{"compound": "GeCuTe2", "space_group": "P4/mmm", "method": "r²SCAN", "remark": "doubtful: it includes the strain energy of another functional's geometry", "E_f [eV atom⁻¹]": 0.07}
{"compound": "CdBe₅Sb₄", "space_group": "#111", "method": "PBEsol", "E_f [eV atom⁻¹]": 0.45}
{"compound": "HgPbAsBi", "space_group": "R3m", "method": "PBE", "E_f [eV atom⁻¹]": 0.18}
{"compound": "ScAgO3", "space_group": "Pm-3m", "method": "WC", "E_f [eV atom⁻¹]": -0.86}
{"compound": "Sc3TaO7", "space_group": "Cmmm", "method": "PBE", "E_f [eV atom⁻¹]": -3.17}
{"compound": "Hf₂V", "space_group": "#187", "method": "revPBE", "remark": "doubtful: it includes the strain energy of another functional's geometry", "E_f [eV atom⁻¹]": 0.24}
{"compound": "Cd₂SbVO₆", "space_group": "#36", "method": "PBE+U", "E_f [eV atom⁻¹]": -1.69}
{"compound": "ordered Sn₀.₂₅Ge₀.₇₅Te", "space_group": "#160", "method": "optB88-vdW", "E_f [eV atom⁻¹]": -0.17}
{"compound": "AlB₃N₄", "space_group": "#44", "method": "PET-MAD-S 1.6 (machine-learned potential)", "remark": "doubtful: it includes the strain energy of another functional's geometry", "E_f [eV atom⁻¹]": -0.99}
{"compound": "rock-salt sodium hydride", "method": "RPBE", "E_f [eV atom⁻¹]": -0.21, "experimental value": "formation enthalpy = -56.44 kJ/mol (powder, 298 K, calorimetry)"}
{"compound": "AlN (aluminum nitride)", "method": "MS2", "E_f [eV atom⁻¹]": -1.48, "experimental value": "formation enthalpy = -318 kJ/mol (hexagonal, 298.15 K)"}
{"compound": "PtSeTe", "space_group": "#156", "method": "LAK", "remark": "doubtful: it includes the strain energy of another functional's geometry", "E_f [eV atom⁻¹]": -0.33}
{"compound": "CsMoO₃", "space_group": "#221", "method": "PBE", "remark": "doubtful: it includes the strain energy of another functional's geometry", "E_f [eV atom⁻¹]": -1.70}
{"compound": "Sr₂SnTiO₆", "space_group": "#123", "method": "LAK", "remark": "doubtful: it includes the strain energy of another functional's geometry", "E_f [eV atom⁻¹]": -3.01}
{"compound": "W₃ReSe₈", "space_group": "#187", "method": "MACE-MPA-0 (machine-learned potential)", "remark": "doubtful: it includes the strain energy of another functional's geometry", "E_f [eV atom⁻¹]": -0.41}
{"compound": "HfRuN", "space_group": "#6", "method": "r²SCAN", "E_f [eV atom⁻¹]": -0.66}
{"compound": "ZrNbC", "space_group": "#10", "method": "PET-OMat-S (machine-learned potential)", "E_f [eV atom⁻¹]": -0.55}
{"compound": "CoCu₃", "space_group": "#65", "method": "PET-OMat-S (machine-learned potential)", "E_f [eV atom⁻¹]": 0.11}
{"compound": "ZnAl2GeO6", "space_group": "P-6m2", "method": "PBEsol", "E_f [eV atom⁻¹]": -2.06}
{"compound": "YScO₃ (yttrium scandate)", "space_group": "#161", "method": "PBEsol", "remark": "doubtful", "E_f [eV atom⁻¹]": -3.62}
{"compound": "BaSrPb2O6", "space_group": "Pmma", "system": "Pmma order with 33% unlike pairs", "method": "LDA", "E_f [eV atom⁻¹]": -2.08}
{"compound": "InGaAl₂Sb₄", "space_group": "#25", "method": "r²SCAN+D4", "remark": "doubtful: it includes the strain energy of another functional's geometry", "E_f [eV atom⁻¹]": -0.21}
{"compound": "Mg₄As₂S", "space_group": "#187", "system": "50% unlike-species pairs, P6̄m2 ordering", "method": "PBE", "E_f [eV atom⁻¹]": -0.56}
{"compound": "Zn6SeTe5", "space_group": "P3m1", "method": "LDA", "remark": "doubtful: it includes the strain energy of another functional's geometry", "E_f [eV atom⁻¹]": -0.41}